First-principles data

Task: estimate the DFT-HSE06 result for barium selenate in No. 88.
Answer: calculated Eg^dir 6.13 eV and calculated Eg (with SOC) 5.98 eV

Task: estimate the DFT-HSE06 result for EuH2P2O7 in No. 15.
Answer: calculated Eg^dir 2.97 eV

Measurements on Cs3Sb (alloy, Fd-3m) find a band gap of 1.6 eV (300 K).
Task: estimate the DFT-HSE06 result for Cs3Sb in P63/mmc.
Answer: calculated Eg^dir 0.84 eV, calculated Eg (with SOC) 0.56 eV and calculated minimum vertical band gap in the presence of SOC 0.76 eV

Task: estimate the DFT-HSE06 result for VO(PO4) in P42/mbc.
Answer: calculated Eg^dir 3.42 eV and calculated Eg (with SOC) 3.42 eV

Task: estimate the DFT-HSE06 result for Cs2ZrGe2O7 in C2/c.
Answer: calculated Eg^dir 5.81 eV and calculated Eg (with SOC) 5.81 eV

Task: estimate the DFT-HSE06 result for CeMgPN in No. 166.
Answer: calculated Eg^dir 1.75 eV and calculated Eg (with SOC) 1.71 eV

Q: What does DFT-HSE06 give for AlCrF6 in R-3?
A: The calculated Eg^dir is 5.62 eV.

Q: What does DFT-HSE06 give for MnAs2Se4 in No. 12?
A: The calculated Eg^dir is 1.37 eV.

Task: estimate the r2SCAN+rVV10 result for Rb3TlTh2Se6 in No. 12.
Answer: calculated Eg^dir 1.82 eV and calculated Eg (with SOC) 1.53 eV

Task: estimate the DFT-HSE06 result for Ba2SrS3 in No. 164.
Answer: calculated Eg^dir 3.40 eV and calculated Eg (with SOC) 3.12 eV

In experiments on Hf0.5Ti0.5O2 (orthorhombic, Pbcn), the optical gap is 3.42 eV (nanostructure, nanocrystalline sputtered film, allowed indirect transition, optical transmission).
Task: estimate the GW (G₀W₀@r2SCAN) result for ordered Hf0.5Ti0.5O2 in No. 13.
Answer: calculated Eg^dir 5.37 eV, Z factor at the valence band edge 0.76, QP weight at the CBM 0.75, calculated Eg (with SOC) 5.10 eV and calculated minimum vertical band gap in the presence of SOC 5.36 eV

Q: What does DFT-HSE06 give for Ba3SrBiO6 in No. 148?
A: The calculated Eg^dir is 1.77 eV, the calculated Eg (with SOC) is 1.43 eV and the calculated minimum vertical band gap in the presence of SOC is 1.77 eV.

Task: estimate the DFT-HSE06 result for C12H8MnN6O5 in No. 2.
Answer: calculated Eg^dir 3.18 eV

Q: What does DFT-HSE06 give for C22H36CdN6O10S4 in No. 2?
A: The calculated Eg^dir is 3.75 eV and the calculated Eg (with SOC) is 3.70 eV.

Task: estimate the DFT-HSE06 result for Ca8In2SiN4 in Ibam.
Answer: calculated Eg^dir 0.48 eV and calculated Eg (with SOC) 0.42 eV

Q: What does DFT-HSE06 give for AgGaTeSe in No. 24?
A: The calculated Eg^dir is 1.33 eV, the calculated Eg (with SOC) is 1.15 eV and the calculated minimum vertical band gap in the presence of SOC is 1.15 eV.

Q: What does DFT-HSE06 give for Ba3Dy4O9 in R32 (remark: 4f levels left out)?
A: The calculated Eg^dir is 4.71 eV.

Q: What does DFT-HSE06 give for Rb3LiCe2Se6 in No. 12?
A: The calculated Eg^dir is 2.08 eV and the calculated Eg (with SOC) is 1.94 eV.

Task: estimate the DFT-HSE06 result for Fr2EuAgF6 in No. 225.
Answer: calculated Eg^dir 2.84 eV

Q: What does r2SCAN+rVV10 give for Tb6IrBr10 in No. 2 (remark: 4f levels left out)?
A: The calculated Eg^dir is 0.16 eV and the calculated Eg (with SOC) is 0.10 eV.

Experimentally, Os2Si3 (Pbcn) has a band gap of 2.3 eV (orthorhombic) and a band gap of 2.3 eV (Ru2Si3 type, orthorhombic, 300 K, direct).
Q: What does DFT-HSE06 give for osmium sesquisilicide in No. 60?
A: The calculated Eg^dir is 1.43 eV, the calculated Eg (with SOC) is 1.34 eV and the calculated minimum vertical band gap in the presence of SOC is 1.34 eV.

Task: estimate the DFT-HSE06 result for LiSr2IO6 in No. 12.
Answer: calculated Eg^dir 4.59 eV, calculated Eg (with SOC) 4.60 eV and calculated minimum vertical band gap in the presence of SOC 4.60 eV

Q: What does DFT-HSE06 give for FrK2At3 in P-3m1?
A: The calculated Eg^dir is 3.77 eV, the calculated Eg (with SOC) is 2.85 eV and the calculated minimum vertical band gap in the presence of SOC is 2.85 eV.

Task: estimate the DFT-HSE06 result for Ag3Cr2TiSe6 in No. 12.
Answer: calculated Eg^dir 1.58 eV